First-principles data

## monoclinic SrLaMnSbO6 (Pc)
r²SCAN results
theoretical band gap: 1.9 eV

## monazite-type strontium chromate(VI)
r2SCANh results
theoretical band gap: 4.0 eV
expt.: optical gap 2.45 eV (taken as an indirect gap, at an unstated temperature, by optical absorption, on a single crystal)

## C14 Mo2Co3Si
GGA-PBEsol results
theoretical band gap: 0.0 eV

## tetragonal lead bismuth niobate (I4/mmm)
an optimally tuned hybrid with spin-orbit coupling results
theoretical band gap: 2.4 eV
expt.: PbBi2Nb2O9 (Cmc21): optical gap 2.88 eV

## K3Sr2SbO6 (C2/m)
DD-r2SCANH with spin-orbit coupling results
theoretical band gap: 5.7 eV

## tetragonal barium triselenide (P-421m)
HSE results
theoretical band gap: 1.9 eV
expt.: band gap 1.6 eV (powder, optical absorption edge)

## Cu2InAlSeS3 (P1)
HSE results
theoretical band gap: 1.9 eV

## tetragonal Al2BiP (I-42d)
HSE results
theoretical band gap: 1.4 eV

## monoclinic LaSc3Te6 (P21/m)
HSE results
theoretical band gap: 0.5 eV

## ScB3O6 (Ibam)
DD-r2SCANH results
theoretical band gap: 7.5 eV

## hexagonal Ca3Al (P63/m)
r²SCAN results
theoretical band gap: 0.0 eV

## tetragonal MgRu2O6 (P42/mnm)
HSE results
theoretical band gap: 1.3 eV